Computed values

Crystal	Symmetry	System	Functional	Remark	Result	experiment
ordered ScCuSTe$_{0.5}$Se$_{0.5}$	Cm	-	GAM	-	formation energy -0.8 eV atom⁻¹	-
PdCu4	I4/m	+1.5% uniaxial strain along [001]	DFT (r2SCAN)	-	density of states within about 0.2 eV of the Fermi energy 0.305 states/eV per atom; E$_{strain}$ 0.687 meV/atom; uniaxial stress σ (positive in tension) 1.212 GPa	-
ordered RaBe$_2$As$_{0.5}$P$_{1.5}$	Amm2	-	r²SCAN+rVV10	-	calculated smallest direct gap 0.779 eV	-
Hf$_2$Ta$_3$N$_4$	P$\bar{3}$m1	on the lattice of Hf2Zr3N4	DFT-PBEsol	-	density of states within about 0.2 eV of the Fermi energy 0.375 states/eV per atom	-
Hf$_2$ZrPb$_3$	Cmmm	-	DFT-PBEsol	-	K$_0$ 96 GPa	-
In$_3$NAs$_2$	P3m1	+2% biaxial strain in the (10-10) plane	DFT (LDA)	-	density of states within about 0.2 eV of the Fermi energy 0.141 states/eV per atom; E$_{strain}$ 6.680 meV/atom; mean in-plane stress σ$_∥$ (positive = tensile) 2.302 GPa	-
ordered Cd$_{0.75}$Zn$_{0.25}$Se	Cm	-	DFT (LDA)	-	formation energy -0.6 eV atom⁻¹	-
V2Se2BrCl	Pm	-	r²SCAN+D3(BJ)	-	mean atomic volume 22 Å³/atom	-
InGaS2Se	Cmc21	-	DFT (LDA)	-	m$_e$* 0.15 m₀	-
VPd$_2$	Immm	-	AM05	-	mean atomic volume 14 Å³/atom	volume = 14.18 Å³/atom (diffraction)
Hf$_2$AgCu	P4mm	-	DFT-PBEsol	-	density of states within about 0.2 eV of the Fermi energy 0.532 states/eV per atom; ⟨v$_F$⟩ 4.910 10⁵ m/s; Hill shear modulus 59.26 GPa; Young's modulus (Voigt–Reuss–Hill average) 155.2 GPa; elastic stiffness c11 187.9 GPa; elastic stiffness c12 102.5 GPa	-
AlTiTa	P4/nmm	-	hybrid DFT (HSE06)	-	density of states within about 0.2 eV of the Fermi energy 0.739 states/eV per atom	-
In$_2$Ga$_3$NAs$_4$	R3m	+1% biaxial strain in the (0001) plane	DFT-PBEsol	-	mean atomic volume 22 Å³/atom	-
ordered Y$_3$Zn$_2$Al$_{0.5}$Ga$_{0.5}$	C2/m	-	DFT-PBEsol	-	density of states within about 0.4 eV of the Fermi energy 0.789 states/eV per atom	-
TiVGe	P4/nmm	+1.2% shear strain between [001] and [110]	optB88-vdW	-	density of states within about 0.2 eV of the Fermi energy 0.569 states/eV per atom	-
AlB$_2$P$_2$As	I$\bar{4}$m2	+1.5% biaxial strain in the (100) plane	PET-OMat-S (machine-learned potential)	-	average lattice thermal conductivity at room temperature 105.3 W/(m K); lattice thermal conductivity perpendicular to the c axis at room temperature 125.7 W/(m K); average lattice thermal conductivity of the isotopically pure crystal at room temperature 107.2 W/(m K)	-
VInSbF$_6$	P3	-	DFT-PBEsol	-	lowest ω$_{opt}$(Γ) (< 0 if imaginary) 68.72 cm⁻¹	-
AuAs	P4/nmm	-	r²SCAN+rVV10	doubtful	density of states within about 0.2 eV of the Fermi energy 0.261 states/eV per atom; ⟨v$_F$⟩ 7.524 10⁵ m/s	-
Cd$_3$PbSTe$_3$	P3m1	-	PET-OMat-S+D3(BJ) (machine-learned potential)	-	mean atomic volume 35 Å³/atom	-
Cd5STe4	R3m	+1.6% uniaxial strain along [1-100], other dimensions held	Stillinger-Weber (force field)	-	E$_{strain}$ 1.972 meV/atom; uniaxial stress σ (positive in tension) 1.238 GPa	-
ZrNbSn	I4/mmm	-	MS0	-	mean atomic volume 21 Å³/atom	-
MoNb$_2$S$_6$	R$\bar{3}$	-	r²SCAN+rVV10	-	formation energy -1.1 eV atom⁻¹	-
ordered BeZnSe$_{1.5}$S$_{0.5}$	Cm	-	DFT-PBEsol	-	mean high-frequency relative permittivity 6.487; polarization-averaged long-wavelength refractive index 2.547	-
CsRb$_3$AuICl$_2$	Pm	-	r²SCAN+D3(BJ)-ATM	-	m$_e$* 0.79 m₀	-